Computed values

r²SCAN run on Ni (Fm-3m) finished: Debye temperature from elastic wave velocities = 522.9 K [measured: Debye temperature 472 K (single crystal, from elastic constants, from low-temperature single-crystal elastic constants)]
GGA-PBEsol run on LuRbAsI (R3m, No. 160) finished: Debye temperature from elastic wave velocities = 173.0 K
PBE+D3(BJ) run on barium aluminum niobate (Ba2AlNbO6) (Fm-3m, No. 225) finished: Debye temperature from elastic wave velocities = 560.6 K
DFT-LDA run on AlGa2ScO6 (R3, No. 146) finished: Debye temperature from elastic wave velocities = 685.7 K
optB88-vdW run on Al2PtCo (Fm-3m, No. 225) finished: Debye temperature from elastic wave velocities = 380.7 K
GGA-PBEsol run on Be3CdS3Se (R3m) finished: Debye temperature from elastic wave velocities = 420.7 K
GFN1-xTB (tight binding) run on In3P2As (Imm2, No. 44) finished: Debye temperature from elastic wave velocities = 232.5 K
r²SCAN run on wurtzite aluminum arsenide, in the unit cell of GaAs finished: Debye temperature from elastic wave velocities = 402.4 K [measured: unstrained AlAs (F-43m): Debye temperature 416 K (single crystal)]
GGA-PBEsol run on ordered KCl0.8I0.2 (R-3m, No. 166) finished: Debye temperature from elastic wave velocities = 204.1 K
GFN1-xTB (tight binding) run on In8P3As5 (P2) finished: Debye temperature from elastic wave velocities = 204.3 K
GGA-PBE run on MoFe (Pm-3m, No. 221) finished: Debye temperature from elastic wave velocities = 372.0 K
GGA-PBE run on CdCsClI2 (Pmmm, No. 47) finished: Debye temperature from elastic wave velocities = 133.7 K